Computed values

tetragonal Ru₂NiSi₆ [#139] | LAK | density of states within about 0.2 eV of the Fermi energy: 0.450 states/eV per atom
tetragonal Cs₂LiInCl₆ [#123] | PET-MAD-S 1.6+D3(BJ) (machine-learned potential) | volume: 27.8 A^3/atom; vs observed: Cs2LiInCl6 (R-3m): volume = 28.02 Å³/atom (diffraction)
monoclinic ZnSnSi₂O₇ [#5] | DFT-LDA (remark: doubtful: it includes the strain energy of another functional's geometry) | formation enthalpy: -2.47 eV/atom
trigonal PdNi [#164] | DFT-LDA | magnetic moment: 0.48 μ_B/atom
tetragonal CdZnS₂ [#115] | PET-MAD-S 1.6 (machine-learned potential) | bulk modulus K: 67 GPa
6H-perovskite NaBa₃Ru₂O₉ | WC (remark: not the ground state) | magnetic moment: 0.00 μ_B/atom
Nb2Co3Ag [R-3m], -1.5% uniaxial strain along [1-100] | DFT (PBE) | density of states within about 0.2 eV of the Fermi energy: 1.547 states/eV per atom | electron spin polarization in an energy window around E_F: -19.05 % | largest single-site spin moment (m_max): 1.363 Bohr magnetons | E(ε) − E(0): 2.071 meV atom⁻¹ | longitudinal stress in uniaxial tension (+) or compression (−): -3.053 GPa
monoclinic Ag₂NiPtO₄ [#7] | PBE+U | formation enthalpy: -0.49 eV/atom
rhombohedral Ge₂ZrTiO₆ [#160], under uniaxial strain of +1.2% in the [0001] direction | DFT (PBEsol) | average transverse strain: -0.239 %
Zn4SSeTe2 [Pm], at 0.5 GPa | DFT (PBE) | a-axis lattice constant: 6.801 angstrom | lattice parameter b: 4.143 angstrom | length of lattice vector c: 7.172 angstrom | volumetric mass density: 5.158 g cm⁻³ | average nearest-neighbor distance ⟨d_NN⟩: 2.464 angstrom | mean bond length between the Zn site and its 4 nearest neighbours: 2.545 angstrom
K2TaNbO6 [P4mm], +2% biaxial strain in the (001) plane | SevenNet-l3i5 (machine-learned potential) | E(ε) − E(0): 11.55 meV atom⁻¹ | mean in-plane stress σ_∥ (positive = tensile): 6.892 GPa
AgBiCl₄, 2D sheet | HSE06@PBE | computed minimum vertical band gap: 3.144 eV
rhombohedral PbZnSe₂ [#166] | SevenNet-0 (machine-learned potential) | min. optical phonon freq. at Γ (imag. as negative): -61.29 cm-1
tetragonal stannic fluoride [#139], ε_biax = +0.8% in the (001) plane | DFT-LDA | volume: 12.4 A^3/atom; vs observed: unstrained SnF4 (I4/mmm): volume = 13.01 Å³/atom (diffraction)
trigonal ZrMoN₂ [#156] | DFT (PBEsol) | volumetric mass density: 6.749 g cm⁻³ | average nearest-neighbor distance ⟨d_NN⟩: 2.003 angstrom | a-axis lattice constant: 3.203 angstrom | length of lattice vector c: 5.959 angstrom | mean bond length between the Zr site and its 4 nearest neighbours: 2.097 angstrom
monoclinic hafnium(IV) sulfide [#14] | r2SCAN meta-GGA | computed minimum vertical band gap: 1.528 eV